We ran r²SCAN+D3(BJ) on C4H8N2O4 [C2/m] and found that its lattice constant a is 8.141 Å, its lattice constant b is 10.43 Å, its lattice constant c is 4.098 Å, its density is 1.505 g/cm³, its mean distance to the nearest neighbour is 1.126 Å and its β of the conventional cell is 110.0 °. When it is measured, a = 8.205, b = 10.506, c = 4.146 Å (X-ray diffraction, on the paper's own axes).
When Al2As3Bi3Ga4 [P3m1, trigonal] is calculated with DFT (r2SCAN), the lattice constant a is 4.248 Å, the lattice constant c is 20.91 Å, the density is 6.018 g/cm³, the mean distance to the nearest neighbour is 2.546 Å, the shortest distance from Bi to its first shell of neighbours is 2.667 Å and the longest distance from Bi to its first shell of neighbours is 2.746 Å.
When BiPSr2Zn [P21/m, monoclinic] is calculated with DFT (r2SCAN), the lattice constant a is 7.649 Å, the lattice constant b is 4.499 Å, the lattice constant c is 9.458 Å, the density is 5.128 g/cm³, the mean distance to the nearest neighbour is 2.641 Å and the β of the conventional cell is 107.0 °.
We ran DFT (r2SCAN) on orthorhombic Re2U and found that its lattice constant a is 5.841 Å, its lattice constant b is 8.900 Å, its lattice constant c is 8.254 Å, its density is 18.90 g/cm³ and its mean distance to the nearest neighbour is 2.611 Å. In the lab, it shows a = 5.6, b = 9.18, c = 8.46 Å (diffraction, on the paper's own axes).
When MoSn3S6Se2 [C2/m] (at 3 GPa) is calculated with DFT (r2SCAN), the lattice constant a is 12.52 Å, the lattice constant b is 7.347 Å, the lattice constant c is 7.190 Å, the density is 4.927 g/cm³, the mean distance to the nearest neighbour is 2.504 Å and the shortest distance from Sn to its first shell of neighbours is 2.567 Å.
When AlMgScTe4 [I-4, tetragonal] is calculated with hybrid DFT (HSE06), the lattice constant a is 6.211 Å, the lattice constant c is 12.62 Å, the density is 4.140 g/cm³, the mean distance to the nearest neighbour is 2.681 Å, the shortest distance from Sc to its first shell of neighbours is 2.800 Å and the longest distance from Sc to its first shell of neighbours is 2.800 Å.
We ran DFT (r2SCAN) on Nb7Si [I4/mmm, tetragonal] and found that its lattice constant a is 4.641 Å, its lattice constant c is 12.94 Å, its density is 8.089 g/cm³ and its mean distance to the nearest neighbour is 2.820 Å.
We ran DFT (PBEsol) on Ni3Se2 [Cmcm] and found that its lattice constant a is 3.413 Å, its lattice constant b is 11.31 Å, its lattice constant c is 6.957 Å, its density is 8.261 g/cm³ and its mean distance to the nearest neighbour is 2.376 Å. In the lab, Ni3Se2 (rhombohedral, R32) shows a density of 7.2 g/cm³ (pycnometer).
When AlIn3ScTe6Y [C2, monoclinic] (ordered C2 structure with 53% unlike-atom pairs) is calculated with DFT (r2SCAN), the lattice constant a is 7.813 Å, the lattice constant b is 13.47 Å, the lattice constant c is 7.642 Å, the density is 5.661 g/cm³ and the mean distance to the nearest neighbour is 2.958 Å.
We ran DFT (PBEsol) on LaMnNP [P4/nmm] and found that its lattice constant a is 3.766 Å, its lattice constant c is 8.173 Å, its density is 6.842 g/cm³, its mean distance to the nearest neighbour is 2.046 Å, its shortest distance from La to its first shell of neighbours is 2.481 Å and its longest distance from La to its first shell of neighbours is 2.673 Å.
We ran DFT (PBEsol) on Ni4Pt [I4/mmm, tetragonal] (magnetic ordering: ferromagnetic) and found that its lattice constant a is 2.591 Å, its lattice constant c is 17.05 Å, its density is 12.47 g/cm³ and its mean distance to the nearest neighbour is 2.466 Å.
We ran DFT (r2SCAN) on ZrVW [Imma] (-1.2% uniaxial strain along [001]) and found that its lattice constant a is 5.305 Å, its lattice constant b is 5.354 Å, its lattice constant c is 7.369 Å, its density is 10.35 g/cm³, its mean distance to the nearest neighbour is 2.779 Å and its shortest distance from V to its first shell of neighbours is 2.635 Å.
When CEu2N2O2 [P-3m1, trigonal] is calculated with DFT (PBEsol), the lattice constant a is 3.781 Å, the lattice constant c is 8.216 Å, the density is 6.137 g/cm³ and the mean distance to the nearest neighbour is 1.829 Å. When it is measured, a = 3.805, c = 8.252 Å (powder X-ray diffraction).
When CrRuP [Pnma] (+1.6% biaxial strain in the (001) plane) is calculated with DFT (r2SCAN), the lattice constant a is 6.275 Å, the lattice constant b is 3.834 Å, the lattice constant c is 6.823 Å, the density is 7.448 g/cm³, the mean distance to the nearest neighbour is 2.375 Å and the shortest distance from Cr to its first shell of neighbours is 2.538 Å.
We ran r²SCAN+D3(BJ) on ordered C2Se0.5S2.5 [Pc, monoclinic] (at 2 GPa) and found that its lattice constant a is 3.796 Å, its lattice constant b is 10.70 Å, its lattice constant c is 8.812 Å, its density is 2.728 g/cm³, its mean distance to the nearest neighbour is 1.641 Å and its mean distance from the Se site to its first shell of neighbours is 1.794 Å.
When MoPSb [Cmc21] (-2.4% biaxial strain in the (100) plane) is calculated with DFT (r2SCAN), the lattice constant a is 3.335 Å, the lattice constant b is 11.75 Å, the lattice constant c is 5.334 Å, the density is 7.904 g/cm³, the mean distance to the nearest neighbour is 2.486 Å and the shortest distance from Sb to its first shell of neighbours is 2.484 Å.
When Re3Ru [Imm2, orthorhombic] (uniaxial strain ε = -3.6% along [001]) is calculated with DFT (r2SCAN), the lattice constant a is 2.780 Å, the lattice constant b is 8.850 Å, the lattice constant c is 4.610 Å, the density is 19.32 g/cm³, the mean distance to the nearest neighbour is 2.685 Å and the shortest distance from Re to its first shell of neighbours is 2.678 Å.
When FeV10 [C2/m, monoclinic] is calculated with DFT (r2SCAN), the lattice constant a is 12.01 Å, the lattice constant b is 4.242 Å, the lattice constant c is 6.350 Å, the density is 6.638 g/cm³, the mean distance to the nearest neighbour is 2.482 Å and the β of the conventional cell is 119.1 °.
We ran DFT (r2SCAN) on HfZrTi2O8 [Cm] (-2.4% biaxial strain in the (001) plane) and found that its lattice constant a is 10.59 Å, its lattice constant b is 3.832 Å, its lattice constant c is 7.814 Å, its density is 5.434 g/cm³, its mean distance to the nearest neighbour is 1.955 Å and its shortest distance from Zr to its first shell of neighbours is 1.996 Å.
When L10 FePt [P4/mmm, tetragonal] is calculated with DFT (PBEsol) (remark: not the ground state), the lattice constant a is 2.701 Å, the lattice constant c is 3.650 Å, the density is 15.65 g/cm³ and the mean distance to the nearest neighbour is 2.642 Å. In the lab, it shows a = 2.719, c = 3.722 Å (CuAu type (L1_0), primitive tetragonal cell, c/a = 1.369). In the lab, FePt (tetraferroplatinum, tetragonal, P4/mmm) shows a density of 15.16 g/cm³.
We ran DFT (r2SCAN) on Cd5Zn2S6Se [R3m] and found that its lattice constant a is 4.080 Å, its lattice constant c is 70.45 Å, its density is 4.729 g/cm³ and its mean distance to the nearest neighbour is 2.461 Å.
When C5Si3TaTi [Cm, monoclinic] (uniaxial strain ε = -2% along [001]) is calculated with DFT (r2SCAN), the lattice constant a is 10.51 Å, the lattice constant b is 3.195 Å, the lattice constant c is 7.835 Å, the density is 5.380 g/cm³, the mean distance to the nearest neighbour is 1.912 Å and the shortest distance from Ta to its first shell of neighbours is 2.045 Å.
When Ta3W2Mo [Cmmm] is calculated with DFT (PBEsol), the lattice constant a is 4.542 Å, the lattice constant b is 13.57 Å, the lattice constant c is 6.410 Å, the density is 16.92 g/cm³ and the mean distance to the nearest neighbour is 2.769 Å.
We ran hybrid DFT (HSE06) on In3La2S6Y [C2/m, monoclinic] and found that its lattice constant a is 7.205 Å, its lattice constant b is 12.47 Å, its lattice constant c is 7.835 Å, its density is 4.478 g/cm³, its mean distance to the nearest neighbour is 2.893 Å and its β of the conventional cell is 107.8 °.